{"formula": "rock-salt BaS", "sg": "#225", "case": "(001) facet, 16.1 Å film", "xc": "HSE06@PBE", "computed smallest direct gap [eV]": 3.016, "expt.": "bulk BaS (NaCl structure, Fm-3m): smallest direct gap = 3.94 eV (2 K, at X)"}
{"formula": "Sn₂Si₆Ge₃C₅", "sg": "#44", "xc": "PBE", "volume [Å³/atom]": 15.6}
{"formula": "Si2C3", "sg": "C2/m", "case": "(001) surface, 8.4 Å film", "xc": "PBEsol", "surface energy [J/m2]": 1.22}
{"formula": "tetragonal AgGaS₂", "case": "(110) facet, 6.0 Å film", "xc": "PBEsol", "surface energy [J/m2]": 0.44}
{"formula": "MoGaAs", "sg": "#107", "case": "lead atom occupying a molybdenum lattice site, 11.1% Pb", "xc": "PBEsol", "density of states within about 0.4 eV of the Fermi level [states/eV per atom]": 0.366}
{"formula": "HInO₂", "sg": "#31", "xc": "PBE0@PBE", "computed band gap [eV]": 4.21, "expt.": "optical gap = 3.7 eV (at an unstated temperature, by diffuse reflectance, on a powder)"}
{"formula": "InGaPAs", "sg": "I212121", "case": "neutral P-on-Ga antisite, 32-atom cell", "xc": "PBE", "mean outward shift of the defect site's first shell of neighbours [Å]": -0.019, "largest shift of a host atom [Å]": 0.070}
{"formula": "InGaSb₂", "sg": "#156", "case": "(112̄0) facet, 4.5 Å film", "xc": "SCAN", "electron affinity [eV]": 3.77}
{"formula": "Mn₂FeGe", "sg": "#40", "xc": "PET-OMat-S (machine-learned potential)", "lowest optical phonon at the zone centre (negative if imaginary) [cm⁻¹]": 123.3}
{"formula": "Na₄ZnCdS₄", "sg": "#23", "case": "(001) facet, 10.9 Å film", "xc": "PET-MAD-S 1.6+D3(BJ) (machine-learned potential)", "surface energy [J/m2]": 0.46}
{"formula": "rock-salt CaO", "case": "(001) facet, 14.2 Å film", "xc": "HSE06@PBE", "electron affinity [eV]": 0.97, "expt.": "CaO (Fm-3m): electron affinity = 1 eV"}
{"formula": "KLiBi2O6", "sg": "R32", "xc": "PBEsol+D3", "volume [Å³/atom]": 13.9}
{"formula": "In₃Ga₂AlN₆", "sg": "#8", "case": "neutral gallium on the indium site (site 1 of 3), 36-atom cell, from the pure elements", "xc": "r2SCAN+rVV10", "remark": "doubtful: it includes the strain energy of another functional's geometry", "formation energy [eV]": -1.31}
{"formula": "SrAlGe", "sg": "#187", "case": "neutral aluminum on the germanium site, 24-atom cell, from the pure elements", "xc": "SCAN", "remark": "doubtful: it includes the strain energy of another functional's geometry", "formation energy [eV]": 0.63}
{"formula": "Fe₂Si", "sg": "#139", "case": "(001) facet, 8.8 Å film", "xc": "r2SCAN", "remark": "doubtful: it includes the strain energy of another functional's geometry", "surface energy [J/m2]": 2.34}
{"formula": "GaAl₂PAs₂", "sg": "#156", "case": "(112̄0) facet, 4.0 Å film", "xc": "SCAN", "ionization energy [eV]": 5.87}
{"formula": "InGaS3", "sg": "R3c", "case": "(11-20) surface, 6.4 Å film", "xc": "PBEsol", "surface energy [J/m2]": 0.40}
{"formula": "I-Cu₂WS₄", "sg": "#121", "case": "two-dimensional (2D) nanosheet, 1 layer", "xc": "PBE+D3(BJ)", "formation energy [eV/atom]": -0.35}
{"formula": "Sc₃GaN₄", "sg": "#139", "case": "(100) facet, 9.0 Å film", "xc": "r2SCAN", "ionization energy [eV]": 3.93}
{"formula": "Co₂Sb", "sg": "#129", "case": "(100) facet, 3.7 Å film", "xc": "LDA", "work function [eV]": 4.52}
{"formula": "La2BiO2", "sg": "I4/mmm", "case": "(100) surface, 4.1 Å film", "xc": "r2SCAN", "density of states within about 0.2 eV of the Fermi level [states/eV per atom]": 0.410}
{"formula": "PdNiSi₂", "sg": "#31", "case": "indium atom occupying a silicon lattice site (site 2 of 2), 1 in 16", "xc": "PBE", "density of states within about 0.4 eV of the Fermi level [states/eV per atom]": 0.295}
{"formula": "TiNbCu₄", "sg": "#38", "case": "(110) facet, 5.7 Å film", "xc": "WC", "density of states within about 0.2 eV of the Fermi level [states/eV per atom]": 0.727}
{"formula": "TiTaSi₄", "sg": "#22", "xc": "PBEsol", "density of states within about 0.2 eV of the Fermi level [states/eV per atom]": 0.254}
{"formula": "SiGe", "sg": "#44", "xc": "PBE+D2", "computed widest gap near the Fermi level [eV]": 0.373, "computed gap between filled and empty levels [eV]": 0.373, "expt.": "Si0.5Ge0.5 (alloy, amorphous): optical gap = 1.45 eV (film, hydrogenated a-Si,Ge:H, about 50 at.% Ge, glow discharge, Tauc plot)"}
{"formula": "Ta₃Ge₂Si₄", "sg": "#5", "case": "(001) facet, 20.0 Å film", "xc": "PBE", "mean distance to the nearest neighbour [Å]": 2.602, "distance between the film's outermost nuclei [Å]": 18.36, "shortest distance between two atoms [Å]": 2.520}
{"formula": "BaAgAs", "sg": "P63/mmc", "case": "(11-20) surface, 4.5 Å film", "xc": "r2SCAN", "mean distance to the nearest neighbour [Å]": 2.778, "distance between the film's outermost nuclei [Å]": 2.177, "shortest distance between two atoms [Å]": 2.531}
{"formula": "BAlAsSb", "sg": "#156", "case": "(112̄0) facet, 7.5 Å film", "xc": "LDA", "remark": "doubtful: it includes the strain energy of another functional's geometry", "surface energy [J/m2]": 0.24}
{"formula": "beta-GaS", "sg": "#194", "case": "two-dimensional (2D) nanosheet, 1 layer", "xc": "PET-OMat-S+D3(BJ) (machine-learned potential)", "cleavage energy [J/m2]": 0.29}
{"formula": "FeAsTe₃", "case": "two-dimensional (2D) nanosheet", "xc": "RPBE", "work function [eV]": 4.59}
{"formula": "In₂GaP₃", "sg": "#44", "case": "(010) facet, 12.1 Å film", "xc": "r2SCAN", "ionization energy [eV]": 5.28}
{"formula": "hexagonal diamond (C)", "case": "(0001) facet, 12.5 Å film, hydrogen-capped", "xc": "PBE+D3(BJ)", "ionization energy [eV]": 3.22}